Within PBEsol, CsTe2O6 (Fd-3m, #227) is found to have a volume of 15.9 Å3/atom. In experiments on it, the volume is 15.27 Å³/atom (233 K, diffraction). Within vdW-DF-C09, Li2O (Pn-3m, #224) (remark: doubtful: the cell is unstable against strain in DFT) is found to have a c11 of 44.11 GPa, a c12 of 52.29 GPa and a c44 of 31.35 GPa. Within LDA, ordered CdS0.5Se0.5 (P4/nmm, #129) is found to have a calculated VBM–CBM gap of 0.00 eV. ZrPbGeSiO8 (P2, #3) was studied in MACE-MPA-0 (machine-learned potential), where its VRH shear modulus G equals 72.34 GPa and its polycrystalline Young's modulus (Hill) equals 190.8 GPa.